According to DFT (PBEsol), InSc5N6 (space group P4/mmm) has a cell volume per atom of 11.4 Å³/atom.
At the OFR2 level, SnTaSi6C4Ge4 (space group Amm2) (remark: doubtful: it includes the strain energy of another functional's geometry) shows an E_f of 0.32 eV/atom.
According to EAM (force field), Pt2Ni3Co5 (space group Amm2) (under +4.5% shear between [010] and [001]) has a strain energy of 3.752 meV per atom and a tangential stress of 2.352 GPa.
According to rVV10, VZrS3Se (space group Pm) has an E_f of -1.18 eV/atom.
At the rVV10 level, Zn4RuLu (space group F-43m) shows an E_f of -0.29 eV/atom.
At the DSH level, MgZnBiSbN4 (space group Pc) (+1% biaxial strain in the (001) plane) shows a calculated E_gap of 1.79 eV.
According to DFT (PBEsol), NiPdYBaO5 (space group P4mm) has a cell volume per atom of 12.6 Å³/atom.
At the r2SCAN meta-GGA level, perovskite GaYO3 shows a cell volume per atom of 11.0 Å³/atom.
At the SOGGA level, PtAuPd6 (space group P4/mmm) shows a cell volume per atom of 14.7 Å³/atom.
According to DFT (PBEsol), Al2ScLaO6 (space group P4/mmm) has an electron band mass of 0.74 m_e.
According to DFT (PBEsol), distorted-rutile niobium dioxide (space group I4_1/a) (at a pressure of 3 GPa) has a minimum optical phonon frequency ω_min at the Γ point (imaginary modes negative) of 65.45 cm-1.
At the CHGNet 0.3.0 (machine-learned potential) level, neptunium (Np) (space group P4/nmm) shows a Hill shear modulus of 28.69 GPa, a Hill Young's modulus E_H of 82.91 GPa, a structural energy difference relative to the Pnma form of 32.90 meV per atom, a Hill-averaged Poisson ratio of 0.445, an isotropic aggregate V_P of 3.680 km s⁻¹ and a speed of sound (shear waves, polycrystal) of 1.161 km s⁻¹. Experiment gives Np (Pnma) a shear modulus of 82 GPa (polycrystal, 298 K, From ultrasonic shear speed), a Young's modulus of 200 GPa (polycrystal, 298 K, From ultrasonic longitudinal and shear speeds), a Poisson's ratio of 0.22 (polycrystal, 298 K, From ultrasonic longitudinal and shear speeds), a longitudinal speed of sound of 3.34 km/s (polycrystal, 298 K, Ultrasonic pulse overlap) and a transverse speed of sound of 2 km/s (polycrystal, 298 K, Ultrasonic pulse overlap).